Crystal  Space group  System  Functional  Remark  Result  measured
NbTeI3  P2/c, No. 13  temperature: 300  r²SCAN+rVV10  -  lattice contribution to the c-axis thermal conductivity at 300 K from Boltzmann transport theory at the r2SCAN level 1.22 W/mK  -
TiNbO2  R-3m, No. 166  -  Meep, on r²SCAN+U  -  wire-grid polarizer extinction ratio at 365 nm 20.0 dB; WGP transmittance at 365 nm 63 %  -
MgPtO3  P21/c  (010) surface  r²SCAN  -  surface energy 1.85 J/m²  -
SrPo2O2(BO3)2  R-3m, No. 166  -  HSE  -  calculated band-gap energy 3.89 eV  -
BaY3Te4  R-3m, No. 166  -  r²SCAN  -  ωp,mid/ωp,max (principal values) 0.86; solar absorptance αs (flat surface) 60 %; visible light transmittance of a film 200 nm thick 5 %; −Re(ε)/Im(ε) at a wavelength of 555 nm 0.00; reflectance (555 nm) 10 %; polarised reflectance contrast ΔR at 555 nm 2 points  -
T2-MgAl2C2  -  -  r²SCANh  -  calculated band-gap energy 2.64 eV  -
Cu9Sc5Se12  Cm, No. 8  -  HSE  -  calculated band-gap energy 0.84 eV  -
Zn5GeAs2S4  P-4m2, No. 115  -  r²SCAN  -  atomic volume 20.6 Å3/atom  -
CsAu2Cd2(102) surface  I4/mmm, No. 139  -  r²SCAN+rVV10  -  surface energy 0.56 J/m²  -
HfCu4Si2(210) surface  P42/mnm, No. 136  -  r²SCAN  -  surface energy 1.85 J/m²  -
AgCu2VSe4  P-42m, No. 111  temperature: 300  r²SCAN  -  lattice contribution to the c-axis thermal conductivity at 300 K from Boltzmann transport theory at the r2SCAN level 2.54 W/mK  -
D03-ordered triiron aluminide  -  -  r²SCAN  -  maximum local moment m_max 2.64 μB; saturation magnetization 1.79 T; absolute spin polarisation at the Fermi level 71 %; energy advantage of parallel spin alignment over the best alternative arrangement 121 meV per magnetic atom  ordered moment = 2.18 μB (for Fe), saturation magnetisation = 1.4 T
V2O3F  P4/m, No. 83  -  r²SCAN+U  -  K0 99 GPa  -
Hf7GaO  P3m1, No. 156  -  r²SCAN  -  atomic volume 19.2 Å3/atom  -
Nd2CuSbSe5  Pnma  -  HSE  4f levels left out  calculated band-gap energy 1.01 eV  -
LiMgGa  Pnma  (201) surface  r²SCAN  -  surface energy 0.68 J/m²  -